Calculated properties

1. tetragonal Tl₂ZnF₄ (space group I4/mmm): HSEsol lowest optical phonon at the zone centre (negative if imaginary) 32.19 cm⁻¹
2. PtPbPO6 (space group P312): DFT-HSE06 density of states within about 0.2 eV of the Fermi level 0.303 states/eV per atom, shear modulus (Hill average) 68.90 GPa, Young's modulus (Hill average) 178.0 GPa, elastic constant C11 328.2 GPa, elastic constant C12 160.4 GPa, elastic constant C13 77.53 GPa
3. tetragonal MgWRu₂ (space group P4/mmm): PET-OMat-S (machine-learned potential) shear modulus (Hill average) 98.20 GPa, Young's modulus (Hill average) 247.0 GPa, elastic constant C11 343.2 GPa, elastic constant C12 145.3 GPa, elastic constant C13 87.40 GPa, elastic constant C33 241.9 GPa
4. tetragonal SrCu₂P₄ (space group I4/mmm): DFT-PBEsol formation energy -0.42 eV per atom
5. Ga2Al3As4Bi (space group R3m): DFT-PBEsol formation energy -0.24 eV per atom
6. rhombohedral Pt₅Ag₃ (space group R3̄m): r²SCAN+D3(BJ) formation energy -0.05 eV per atom
7. triclinic Ag₂GaBTe₃Se (space group P1): optB88-vdW (remark: doubtful: it includes the strain energy of another functional's geometry) energy of mixing from Ag2GaBSe4 and Ag2GaBTe4 in the I-4 structure 6.673 meV/atom
8. orthorhombic TiNbGaAl (space group Pmmm): vdW-DF-cx formation energy -0.41 eV per atom
9. monoclinic ordered ZnS₀.₂₅Se₀.₅Te₀.₂₅ (space group Cm): DFT-PBEsol volume 22.8 Å³ per atom
10. orthorhombic V₂Cu₅Pd (space group C222): PBEsol+DMFT (remark: not the ground state) largest lasting moment of a d shell in the paramagnet 2.363 μB, largest instantaneous moment of a d shell 2.850 μB
11. orthorhombic W₂Al₂S₅O₃ (space group Imm2): DFT-r2SCAN volume 15.4 Å³ per atom
12. SrLaPd2Sb2 (space group P-3m1): LDA+U+SOC density of states within about 0.2 eV of the Fermi level 0.445 states/eV per atom
13. MgIn2S4 (space group P-42m): DFT-r2SCAN volume 25.3 Å³ per atom; vs measured: MgIn2S4 (Fd-3m): volume = 21.80 Å³/atom (diffraction)
14. rhombohedral SrCaPt₃Zn (space group R3m), under an applied pressure of 10 GPa: PET-OMAD-S (machine-learned potential) volume 17.4 Å³ per atom
15. Al3NPAs (space group Imm2): DFT-r2SCAN electron effective mass 0.22 electron masses
16. CsRb2Ir3S6 (space group Cm), +1% biaxial strain in the (001) plane: DFT-HSE06 lattice constant a 6.493 Å, lattice constant b 11.25 Å, lattice constant c 7.484 Å, density 6.812 g/cm³, mean distance to the nearest neighbour 2.619 Å, shortest distance from Ir to its first shell of neighbours 2.399 Å